formula  space group  system  functional  volume [Å³/atom]  lab value
LaNiRuP$_2$  I$\bar{4}$m2  -  r2SCAN meta-GGA  17.1  -
CdAu$_2$SnS$_4$  Pmma  -  r2SCAN meta-GGA  23.9  -
InGa$_2$AlSb$_4$  I$\bar{4}$2m  -  r2SCAN+rVV10  30.1  -
La$_3$Co$_2$Ga$_3$O$_{12}$  Ia$\bar{3}$d  -  r2SCAN meta-GGA  12.3  -
InGe2P  Cm  -  r2SCAN+rVV10  24.9  -
LiGaTi$_2$O$_6$  R3  -  r2SCAN meta-GGA  9.9  -
Cd2GaAlSb2Te2  Pm  -  r2SCAN+rVV10  31.4  -
HgSe$_2$  C2/c  -  r2SCAN+rVV10  27.5  -
Pd$_4$Pt$_{16}$As$_5$Se$_{11}$  P1  -  r2SCAN meta-GGA  18.6  -
Hf$_2$BTe MAX phase  -  -  r2SCAN meta-GGA  18.6  -
CsFeAlH$_6$  C2/m  treated as non-magnetic  r2SCAN+rVV10  13.9  -
La$_2$RuIrO$_7$  Imma  -  SCAN  13.0  -
Li$_2$ZnSeS  P3m1  -  r2SCAN meta-GGA  17.8  -
ScHfZrN$_3$  I4mm  -  r2SCAN meta-GGA  11.7  -
MgInGaTe$_2$Se$_2$  C2  -  r2SCAN meta-GGA  30.6  -
NaAuO$_2$  I4$_1$/amd  -  r2SCAN meta-GGA  12.2  -
delafossite CuScO2  R-3m  -  r2SCANh  12.7  volume = 12.75 Å³/atom (diffraction)
Dy$_6$MgSc$_2$HfSe$_{11}$S$_3$  P2/m  -  r2SCAN+rVV10  23.2  -
HgSe  Cmcm  -  r2SCAN+D4  29.7  HgSe (F-43m): volume = 27.98 Å³/atom (diffraction)
OF$_2$  Aea2  -  HSEsol  20.5  -
Co$_3$RuN$_4$  P$\bar{4}$3m  -  r2SCAN meta-GGA  10.1  -
Cu2AgP6  P21/c  -  r2SCAN meta-GGA  16.9  -
Li2CuBN2  P42/mnm  -  r2SCAN+rVV10  9.6  -
Zr$_5$Cu$_4$  I4/mmm  -  r2SCAN meta-GGA  18.0  -